Computed values

With G0W0 with spin-orbit coupling, we obtain for CaNbO2N (Pmc21) a calculated band gap of 2.97 eV. In experiments on CaNbO2N (alloy, Pnma), the band gap is 2.16 eV (diffuse reflectance).
Calculations on Li2SrGeTe4 (I-42m) with HSE06+D3 yield a calculated band gap of 0.59 eV.
Calculations on P2O5 (Pnma) with r2SCAN yield a calculated band gap of 4.38 eV. Experiment gives P2O5 (amorphous) an optical gap of 8.6 eV (UV absorption edge).
Calculations on ordered TaW0.5Mo1.5 (Amm2) with r2SCAN yield a calculated band gap of 0.00 eV.